Simulation summary

Experimentally, Sr2FeTaO6 (P21/c) has a volume of 12.57 Å³/atom (diffraction). We ran DFT (r2SCAN) on Sr2FeTaO6 (Fm-3m) and found that its volume is 13 Å^3/atom.
When monoclinic Mg3Ga2P4 (No. 15) (under 6 GPa) is calculated with PET-MAD-S 1.6 (machine-learned potential), the volume is 18 Å^3/atom.
When tetragonal Na3CrO4 (No. 121) is calculated with DFT (PBEsol), the volume is 14 Å^3/atom.
When monoclinic HfTa4Fe (No. 12) is calculated with DFT (PBEsol), the volume is 17 Å^3/atom.
Experiment gives InY (Pm-3m) a volume of 27.65 Å³/atom (diffraction). We ran PET-MAD-S 1.6 (machine-learned potential) on CsCl-type InY and found that its volume is 26 Å^3/atom.
When trigonal Fe2In3 (No. 164) ((0001) in-plane biaxial strain of +2%) is calculated with WC, the volume is 19 Å^3/atom.
In the lab, unstrained Ba2Si3O8 (P21) shows a volume of 15.67 Å³/atom (diffraction). When monoclinic Ba2Si3O8 (No. 4) ((001) in-plane biaxial strain of +1.5%) is calculated with r²SCAN+D3(BJ)-ATM, the volume is 16 Å^3/atom.
We ran hybrid DFT (HSE06) on tetragonal Ti2NiZn5 (No. 139) and found that its volume is 14 Å^3/atom.